ZnAl2O4 spinel (Fd-3m): calculated and measured properties

Bulk modulus: calculated: B3LYP 202 GPa; CHGNet 0.3.0 (machine-learned potential) 183.5 GPa; DFT (PBEsol) 202 GPa; rev-vdW-DF2 196 GPa; hybrid DFT (HSE06) 211 GPa; optB86b-vdW 197 GPa; SevenNet-l3i5 (machine-learned potential) 191.4 GPa; DFT-LDA 218 GPa; SCAN 216 GPa; DFT (r2SCAN) 213 GPa; PET-MAD, Reuss's bound at 300 K, on a structure that the potential relaxed and DFT didn't 188 GPa; the RPA on the bulk modulus (on r2SCAN's orbitals) 214 GPa; DFT (PBE) 188.5 GPa; PBE0 212 GPa | expt.: 201.7 GPa (normal spinel, high-pressure powder X-ray diffraction); 204 GPa (spinel, powder, 298 K, isothermal, third-order Birch-Murnaghan fit, high-pressure X-ray diffraction); 211 GPa (polycrystal)
C12: calculated: LAK 163 GPa; PBE0 165 GPa; BEEF-vdW 144 GPa; SevenNet-0 (machine-learned potential) 148.7 GPa; DFT (PBE) 146.1 GPa; DFT (PBEsol) 158 GPa; DFT (r2SCAN) 166 GPa; rigid-ion Morse (force field) 194.7 GPa; DFT-LDA 170 GPa; CHGNet 0.3.0 (machine-learned potential) 155.5 GPa; RPBE 136 GPa; hybrid DFT (HSE06) 165 GPa; PET-OMat-S (machine-learned potential) 143.1 GPa; r2SCAN0 178 GPa | expt.: 163 GPa (spinel, single crystal, 298 K, Brillouin scattering)
C44: calculated: rigid-ion Morse (force field) 128.2 GPa; MS2 145 GPa; SevenNet-0 (machine-learned potential) 122.5 GPa; DFT (PBE) 134.1 GPa; hybrid DFT (HSE06) 151 GPa; PBE+D3 139 GPa; DFT (r2SCAN) 149 GPa; rVV10 136 GPa; AM05 140 GPa; RPBE 132 GPa; DFT-LDA 147 GPa; DFT (PBEsol) 139 GPa; revPBE 133 GPa; PBE0 151 GPa | expt.: 139 GPa (spinel, single crystal, 298 K, Brillouin scattering)